DFT results

DFT (PBEsol) run on Nb3MoRu2 (Cmmm) finished: volume = 15.7 Å³ per atom
r2SCAN meta-GGA run on Zr2Ni2Ag (#127), (100) surface, 10.5 Å thin film finished: surface energy = 2.00 J/m²
HSE06 hybrid DFT run on Ru2Rh2NiAl5, (110) thin film, about 8 Å thick, with copper in place of the outermost ruthenium finished: work function = 4.84 eV
r2SCAN meta-GGA run on LuNi (#62), (010) surface, 8.0 Å thin film finished: surface energy = 1.56 J/m²
r²SCAN+rVV10 run on Co5Ge3 (#193), (10-11) surface, 9.3 Å thin film finished: magnetic moment = 0.79 μB per atom
vdW-DF3-opt2 run on Sc4P3S (#65) finished: volume = 18.1 Å³ per atom
TM run on wurtzite-derived Mg2PN3, Cd dopant on a P site (Cd_P), 12.5% Cd doping finished: net spin moment of the cell = 3 μB, largest spin moment on one atom = 0.532 μB
rVV10 run on Ti2ZrMoSe8 (#12) finished: lowest optical phonon at the zone centre (negative if imaginary) = 51.74 cm⁻¹
HSE06+BSE run on CaMgF4 (#109) (remark: doubtful: differences from other cells or methods may come from unequal k-meshes, smearings or other settings) finished: binding energy of the lowest direct exciton = 1.652 eV, energy of the lowest bright exciton = 7.585 eV
DFT (PBEsol) run on CoPdNi6 (#65) finished: density of states within about 0.4 eV of the Fermi level = 1.383 states/eV per atom, spin polarisation near the Fermi level = -65.28 %, largest spin moment on one atom = 1.823 μB
optPBE-vdW run on MgSc3Ru2 (P4/mmm) (remark: doubtful) finished: density of states within about 0.2 eV of the Fermi level = 0.640 states/eV per atom
DFT (PBEsol) run on Sr2LuWO6 (#12), neutral interstitial Sr (Sr_i), supercell of 30 atoms finished: density of states within about 0.4 eV of the Fermi level = 0.402 states/eV per atom
rSCAN run on AsSeCl (#156), nanosheet, number of layers: 2 (remark: doubtful) finished: ionization energy = 4.70 eV
r2SCAN meta-GGA run on KNbO3 (#221) finished: volume = 12.8 Å³ per atom; vs measured: KNbO3 (P4mm): volume 12.98 Å³/atom (diffraction)
r2SCAN meta-GGA run on RuPtAl4 (R-3m), (11-20) surface, 4.1 Å film finished: surface energy = 1.51 J/m²
PET-OMat-S (machine-learned potential) run on Pt4In7Fe (#38), dopant pair: middle finished: interaction energy of the pair (negative for attraction) = 0.028 eV
HSE06 hybrid DFT run on Ga6P4SbAs (C222) finished: computed widest gap near the Fermi level = 1.521 eV, computed gap between filled and empty levels = 1.521 eV
HSE06 hybrid DFT run on LiBaGaP2 (#12), (100) surface, 10.8 Å thin film finished: surface energy = 0.90 J/m²
r²SCAN+D3(BJ) run on AgZn4In (#216) (remark: doubtful) finished: density of states within about 0.4 eV of the Fermi level = 0.328 states/eV per atom
N12 run on HfSn3O8 (P2), neutral Cu interstitial, 24-atom cell, from the pure elements (remark: doubtful: it includes the strain energy of another functional's geometry) finished: formation energy = 3.58 eV
PET-OMat-S (machine-learned potential) run on Pt5Cu3 (#166) finished: volume = 14.4 Å³ per atom
r²SCAN+D3(BJ) run on W2Re2MoS6Se4 (#8) finished: mean distance from Mo to its 6 nearest neighbours = 2.463 Å, mean distance from Re to its 6 nearest neighbours = 2.458 Å
DFT (PBEsol) run on Ca2MgRh2 (P4/mbm) finished: computed band gap = 0.00 eV
vdW-DF-cx run on TaIr2 (#141), (001) surface, 12.0 Å thin film finished: work function = 4.80 eV
HSE06 hybrid DFT run on USeTe (#62) finished: computed band gap = 0.00 eV
DFT-LDA run on ordered Zr0.5Ti0.5N (#141), (001) surface, 4.4 Å thin film finished: density of states within about 0.2 eV of the Fermi level = 0.566 states/eV per atom
r2SCAN meta-GGA run on AuCoS2 (#13), (010) surface, 6.6 Å thin film finished: computed band gap = 0.00 eV
HSE06 hybrid DFT run on SrIrNiSb2 (#129), (100) surface, 13.6 Å thin film (remark: doubtful: it includes the strain energy of another functional's geometry) finished: surface energy = 0.84 J/m²
DFT-LDA run on chalcopyrite AgGaSe2, I dopant on a Se site (I_Se), site fraction 1/16 (remark: doubtful: it includes the strain energy of another functional's geometry) finished: substitution energy = 0.95 eV
HSE06 hybrid DFT run on Ca2LaIr (#62), (001) surface, 9.8 Å thin film finished: work function = 2.67 eV
DFT-LDA run on BaPtAuBiSb (P21/m), (010) surface, 9.6 Å film finished: density of states within about 0.2 eV of the Fermi level = 0.429 states/eV per atom
DFT (PBEsol) run on IrCo5 (#189), (10-10) surface, 11.3 Å thin film finished: computed band gap = 0.00 eV